Benchmark for Ni3Bi2Se2 (C2/m)

### Density
| source | value | notes |
|---|---|---|
| DFT-r2SCAN | 9.15 g/cm³ | calculated |
| r2SCAN+rVV10 | 9.34 g/cm³ | calculated |
| DFT-PBE | 8.97 g/cm³ | calculated |
| expt. | 9.21 g/cm³ | Bi2Ni3S2 type (parkerite), single crystal, X-ray density, X-ray diffraction |

### Volume
| source | value | notes |
|---|---|---|
| DFT-r2SCAN | 19.5 Å³/atom | calculated |
| DFT-PBE | 19.89 Å³/atom | calculated |
| r2SCAN+rVV10 | 19.09 Å³/atom | calculated |
| expt. | 19.37 Å³/atom | diffraction |